* CuAuRb2Te2 (100) [C2/m], slab thickness = 8.0 Å: DFT (LDA) calculated band gap 1.41 eV
* Zr3Pd2In [P4/mmm], (110) surface, 4.4 Å film: DFT-PBEsol calculated band gap 0.00 eV
* Rh2LaB2N (100) [I4/mmm], slab thickness = 3.9 Å: DFT (r2SCAN) (remark: doubtful: the gap is so narrow that the bands may be crossed or inverted) calculated band gap 0.08 eV
* Zn7Ta6 (10-11) [R-3m], slab thickness = 4.3 Å: HISS calculated band gap 0.00 eV
* HfNi2Ge2 (100) [I4/mmm], slab thickness = 7.6 Å: HISS calculated band gap 0.00 eV
* CsBr (11-20) [P63/mmc], slab thickness = 12.4 Å: hybrid DFT (HSE06) calculated band gap 4.66 eV; vs experiment: bulk CsBr (Pm-3m): band gap = 7.3 eV
* CeRbSe2 [R-3m]: hybrid DFT (HSE06) calculated band gap 2.85 eV
* Al4InAs3Sb2 (100) [C2], slab thickness = 18.8 Å: hybrid DFT (HSE06) calculated band gap 1.17 eV
* SnRh [P63/mmc]: MS-B86bl calculated band gap 0.00 eV
* TaV3Ga2C2 [P3m1]: hybrid DFT (HSE06) calculated band gap 0.00 eV
* AuPdYMg (110) [F-43m], slab thickness = 11.9 Å: WC calculated band gap 0.00 eV
* MoLuRa2O6 (110) [Fm-3m], slab thickness = 8.9 Å: r2SCAN+D3(BJ) calculated band gap 0.00 eV
* PdSrP [P-6m2]: DFT (LDA) calculated band gap 0.00 eV
* VWPd4 [P4/mmm], (110) surface, 3.9 Å film: hybrid DFT (HSE06) calculated band gap 0.00 eV
* Ti5Cu [Cmmm]: hybrid DFT (HSE06) calculated band gap 0.00 eV
* RuFeAl2 [Fm-3m]: DFT (r2SCAN) calculated band gap 0.00 eV